{"compound": "Sn₃O₄", "space_group": "P2₁/c, no. 14", "system": "tungsten incorporated on the tin sublattice (6-fold site), 1/12 substitution", "experiment": "Sn3O4 (P21/c): band gap = 2.61 eV (nanostructure, diffuse reflectance)", "method": "r²SCAN+rVV10", "remark": "doubtful: the moment doesn't fit the electron count, so bands are partly filled on this k-mesh", "calculated widest gap near the Fermi level [eV]": 1.141, "calculated gap between filled and empty levels [eV]": 0.000}
{"compound": "Sc₂CrH₆", "space_group": "Fm-3m, no. 225", "system": "neutral lithium interstitial, 36-atom supercell", "method": "hybrid DFT (HSE06)", "calculated widest gap near the Fermi level [eV]": 1.302, "calculated gap between filled and empty levels [eV]": 0.000}
{"compound": "Te4O9", "space_group": "R-3", "system": "Se substituting for Te (6-fold site), 1 in 8", "method": "RS-DDH", "calculated widest gap near the Fermi level [eV]": 3.536, "calculated gap between filled and empty levels [eV]": 3.536}
{"compound": "AlSb", "space_group": "F-43m", "experiment": "band gap = 1.6 eV", "method": "DD-r²SCANH", "calculated widest gap near the Fermi level [eV]": 1.936, "calculated gap between filled and empty levels [eV]": 1.936}
{"compound": "Ge4Si7C", "space_group": "R3", "method": "HISS", "calculated widest gap near the Fermi level [eV]": 0.967, "calculated gap between filled and empty levels [eV]": 0.967}
{"compound": "Cs2MgFeC6N6", "space_group": "Fm-3m", "system": "B substituting for C, 1 in 12", "method": "MS-B86bl", "calculated widest gap near the Fermi level [eV]": 3.214, "calculated gap between filled and empty levels [eV]": 0.237}
{"compound": "Mn₂CoO₆", "system": "2D form", "method": "HISS", "calculated widest gap near the Fermi level [eV]": 3.800, "calculated gap between filled and empty levels [eV]": 3.800, "largest spin moment on one atom [μB]": 2.818}
{"compound": "ordered Ge₀.₂Si₀.₈O₂", "space_group": "F222, no. 22", "system": "neutral silicon vacancy defect, 30-atom supercell", "method": "hybrid DFT (HSE06)", "calculated widest gap near the Fermi level [eV]": 5.761, "calculated gap between filled and empty levels [eV]": 5.761}
{"compound": "ordered Cd₀.₈Hg₀.₂S₀.₄Se₀.₆", "space_group": "Cm, no. 8", "system": "neutral selenium self-interstitial, 30-atom supercell", "method": "AM05", "calculated widest gap near the Fermi level [eV]": 0.528, "calculated gap between filled and empty levels [eV]": 0.528}
{"compound": "3R delafossite YCuO₂", "system": "phosphorus incorporated on the oxygen sublattice, 1/26 substitution", "experiment": "undoped YCuO2 (phase not stated): optical gap = 3.5 eV", "method": "DD-RSH-CAM", "remark": "doubtful: the cells may be in different spin or electronic states, so their differences needn't come from the stated change", "calculated widest gap near the Fermi level [eV]": 2.027}
{"compound": "Al₆AsSb₅", "space_group": "Cm, no. 8", "system": "tellurium incorporated on the antimony sublattice (site 4 of 5), 1/30 substitution", "method": "DFT-PBEsol", "calculated widest gap near the Fermi level [eV]": 0.851, "calculated gap between filled and empty levels [eV]": 0.000}
{"compound": "GeSiO4", "space_group": "Pmmm", "method": "hybrid DFT (HSE06)", "calculated widest gap near the Fermi level [eV]": 5.215, "calculated gap between filled and empty levels [eV]": 5.215}
{"compound": "Sr₃IrO₆", "space_group": "P2₁/c, no. 14", "system": "yttrium incorporated on the strontium sublattice (8-fold site), 1/12 substitution", "method": "hybrid DFT (HSE06)", "remark": "not the ground state; doubtful", "calculated widest gap near the Fermi level [eV]": 0.402, "calculated gap between filled and empty levels [eV]": 0.029, "net spin moment of the cell [μB]": 0.985, "largest spin moment on one atom [μB]": 1.701}
{"compound": "Ca5VO6", "space_group": "C2/m", "method": "hybrid DFT (HSE06)", "remark": "not the ground state", "calculated widest gap near the Fermi level [eV]": 2.712, "calculated gap between filled and empty levels [eV]": 2.712, "largest spin moment on one atom [μB]": 2.458}
{"compound": "MgC₂", "space_group": "P4₂/mnm, no. 136", "system": "selenium incorporated on the carbon sublattice, 1/32 substitution", "method": "mBJ", "calculated widest gap near the Fermi level [eV]": 1.623, "calculated gap between filled and empty levels [eV]": 1.173}
{"compound": "K2BaCd2Te4", "space_group": "P-1", "method": "DD-RSH-CAM", "calculated widest gap near the Fermi level [eV]": 2.572, "calculated gap between filled and empty levels [eV]": 2.572}
{"compound": "ordered Sc₀.₁₂₅In₀.₃₇₅Al₀.₅N", "space_group": "P3m1, no. 156", "system": "cadmium incorporated on the aluminum sublattice (site 2 of 4), 8.33% Cd doping", "method": "DFT (r2SCAN)", "calculated widest gap near the Fermi level [eV]": 1.415, "calculated gap between filled and empty levels [eV]": 0.000}
{"compound": "AgAlO2", "space_group": "Pna21", "experiment": "band gap = 2.95 eV (orthorhombic β)", "method": "DFT (r2SCAN)", "calculated widest gap near the Fermi level [eV]": 1.278, "calculated gap between filled and empty levels [eV]": 1.278}
{"compound": "Cs₂PtH₄", "space_group": "P4₂/mnm, no. 136", "system": "iron incorporated on the platinum sublattice, 1/4 substitution", "method": "DFT-PBEsol", "remark": "doubtful", "calculated widest gap near the Fermi level [eV]": 1.047}
{"compound": "monoclinic Gd₂O₃", "experiment": "optical gap = 5.1 eV (roughly, at an unstated temperature, by electron energy-loss spectroscopy, on a thinned polycrystal)", "method": "hybrid DFT (HSE06)", "calculated widest gap near the Fermi level [eV]": 5.141, "calculated gap between filled and empty levels [eV]": 5.141, "largest spin moment on one atom [μB]": 6.847}
{"compound": "ZnTe", "space_group": "F-43m, no. 216", "system": "hafnium incorporated on the zinc sublattice, 6.25% Hf doping", "experiment": "undoped ZnTe (F-43m): band gap = 2.28 eV (298 K)", "method": "DFT (r2SCAN)", "calculated widest gap near the Fermi level [eV]": 1.473, "calculated gap between filled and empty levels [eV]": 0.189}
{"compound": "scheelite-type BaWO₄", "method": "DD-r²SCANH", "calculated widest gap near the Fermi level [eV]": 7.884, "calculated gap between filled and empty levels [eV]": 7.884}
{"compound": "Ba₃SSe₂", "space_group": "C2/c, no. 15", "system": "neutral selenium vacancy defect (site 1 of 2), 36-atom supercell", "method": "hybrid DFT (HSE06)", "remark": "doubtful: a hybrid seldom loses a moment, so this one has probably kept a false state from its start", "calculated widest gap near the Fermi level [eV]": 2.763, "net spin moment of the cell [μB]": 0.000, "largest spin moment on one atom [μB]": 0.000}
{"compound": "K₃PtH₅", "space_group": "P4/mbm, no. 127", "system": "indium incorporated on the platinum sublattice, 1/4 substitution", "method": "hybrid DFT (HSE06)", "calculated widest gap near the Fermi level [eV]": 3.465, "calculated gap between filled and empty levels [eV]": 0.241, "net spin moment of the cell [μB]": 1, "largest spin moment on one atom [μB]": 0.024}
{"compound": "X2-Sc2SiO5", "space_group": "C2/c", "system": "neutral Si interstitial, 32-atom cell", "method": "RS-DDH", "remark": "doubtful", "calculated widest gap near the Fermi level [eV]": 3.033}
{"compound": "ordered GaP₀.₄As₀.₄Sb₀.₂", "space_group": "C2, no. 5", "system": "silicon incorporated on the gallium sublattice (next to 2 As and 2 P), 1/15 substitution", "method": "hybrid DFT (HSE06)", "calculated widest gap near the Fermi level [eV]": 1.508, "calculated gap between filled and empty levels [eV]": 0.000}
{"compound": "CsK2Sb", "space_group": "Fm-3m", "system": "Se substituting for Sb, 1 in 8", "experiment": "CsK2Sb (cubic, AlCu2Mn type, Fm-3m): band gap = 1.0 eV (p-type)", "method": "hybrid DFT (HSE06)", "calculated widest gap near the Fermi level [eV]": 1.259, "calculated gap between filled and empty levels [eV]": 0.000}
{"compound": "Cd2OS", "space_group": "P3m1", "system": "neutral O vacancy, 36-atom cell", "method": "hybrid DFT (HSE06)", "calculated widest gap near the Fermi level [eV]": 1.454, "calculated gap between filled and empty levels [eV]": 1.454}
{"compound": "RbMgBO₃", "space_group": "P2₁3, no. 198", "system": "neutral boron self-interstitial, 24-atom supercell", "method": "DD-RSH-CAM", "calculated widest gap near the Fermi level [eV]": 4.561, "calculated gap between filled and empty levels [eV]": 3.861, "net spin moment of the cell [μB]": 1, "largest spin moment on one atom [μB]": 0.123}
{"compound": "Cs₂TlTiCl₆", "space_group": "Fm-3m, no. 225", "system": "platinum incorporated on the titanium sublattice, 1/4 substitution", "method": "CAM-B3LYP", "remark": "doubtful: the cell's symmetry or starting geometry may have kept it from a lower structure", "calculated widest gap near the Fermi level [eV]": 3.544, "calculated gap between filled and empty levels [eV]": 3.544, "net spin moment of the cell [μB]": 2, "largest spin moment on one atom [μB]": 0.891}
{"compound": "Sc₂Br₂Cl", "space_group": "C2/m, no. 12", "system": "neutral bromine vacancy defect (3-fold site), 30-atom supercell", "method": "HSE06+D3(BJ)", "calculated widest gap near the Fermi level [eV]": 1.072, "calculated gap between filled and empty levels [eV]": 1.072, "net spin moment of the cell [μB]": 1, "largest spin moment on one atom [μB]": 0.189}
{"compound": "ordered Hf₀.₂₅Ti₀.₇₅O₂", "space_group": "Cm, no. 8", "system": "neutral titanium vacancy defect (site 2 of 3), 36-atom supercell", "method": "DD-RSH-CAM", "remark": "doubtful: a hybrid seldom loses a moment, so this one has probably kept a false state from its start", "calculated widest gap near the Fermi level [eV]": 1.756, "calculated gap between filled and empty levels [eV]": 0.939, "net spin moment of the cell [μB]": 0.000, "largest spin moment on one atom [μB]": 0.786}